| Formula | Symmetry | System | Method | Remark | Result | measured |
|---|---|---|---|---|---|---|
| SrPbSn2O6 | #146 | - | DFT-LDA | - | theoretical smallest direct gap 2.691 eV | - |
| NbRhGe | #216 | uniaxial strain ∥ [110]: +1.5% | rSCAN | - | theoretical smallest direct gap 1.179 eV | - |
| AgGaTe2 | I-42d | - | hybrid DFT (HSE06) | - | theoretical smallest direct gap 1.194 eV | band gap 1.32 eV (chalcopyrite, 300 K) |
| 3R-silver indium oxide | - | uniaxial strain ∥ [11-20]: -2% | hybrid DFT (HSE06) | - | theoretical smallest direct gap 2.509 eV; energy relative to the unstrained cell 2.786 meV/atom; uniaxial stress, positive in tension -3.047 GPa | unstrained AgInO2 (3-layer polytype, R-3m): smallest direct gap 3.0 eV (powder, diffuse reflectance) |
| SbGaPAs | #160 | - | hybrid DFT (HSE06) | doubtful | theoretical smallest direct gap 0.500 eV | - |
| In2TiF6 | #12 | - | hybrid DFT (HSE06) | - | theoretical smallest direct gap 2.429 eV | - |
| Al4NP2As | #115 | in the unit cell of Ga4NP2As | CAM-B3LYP | - | theoretical smallest direct gap 4.453 eV | - |
| RaMgPH | #156 | - | rVV10+SOC | - | theoretical smallest direct gap 2.172 eV | - |
| WZ indium phosphide | - | -3% biaxial strain parallel to (10-10) | hybrid DFT (HSE06) | - | theoretical smallest direct gap 1.579 eV | InP (P63mc): band gap 1.42 eV (nanostructure, 300 K, photoluminescence) |
| InGa2P3 | #156 | - | hybrid DFT (HSE06) | - | theoretical smallest direct gap 1.871 eV | - |
| Ba3STe2 | #164 | - | MGGAC | - | theoretical smallest direct gap 2.650 eV | - |
| LaAgSeTe | #166 | - | hybrid DFT (HSE06) | - | theoretical smallest direct gap 2.288 eV; hole mass (harmonic mean over directions) 0.667 m_e | - |
| MgCdTeS | #6 | - | GW (G0W0@r2SCAN) | - | theoretical smallest direct gap 2.253 eV | - |
| KRhSe2 | #164 | - | HSEsol | - | theoretical smallest direct gap 2.044 eV | - |
| Ca2SrTi2O7 | #139 | - | AM05 | - | theoretical smallest direct gap 2.177 eV | - |
| In2GaP3 | #156 | - | PBE0 | - | theoretical smallest direct gap 2.043 eV | - |
| Ag2GaAlSe4 | #82 | - | hybrid DFT (HSE06) | - | theoretical smallest direct gap 1.853 eV | - |
| Sr2PI | #164 | - | hybrid DFT (HSE06) | - | theoretical smallest direct gap 2.272 eV | - |
| CsRbCa2P2 | P4mm | - | PBE0 | - | theoretical smallest direct gap 3.262 eV | - |
| ordered InP0.8Sb0.2 | #8 | uniaxial strain ∥ [100]: +3% | Hartree-Fock | - | theoretical smallest direct gap 5.624 eV | - |
| YWN3 | #11 | - | DD-RSH-CAM | - | theoretical smallest direct gap 2.675 eV | - |
| Sc2GaN3 | #15 | - | DD-r2SCANH | - | theoretical smallest direct gap 2.662 eV | - |
| Cs2NaInH6 | #225 | under 4.5 GPa | hybrid DFT (HSE06) | - | theoretical smallest direct gap 3.006 eV | - |
| ordered ZrSe0.75S1.25 | #8 | - | GFN1-xTB (tight binding) | doubtful: it relaxed to a cell whose proportions differ from the given one's by over 8% | theoretical smallest direct gap 0.216 eV | - |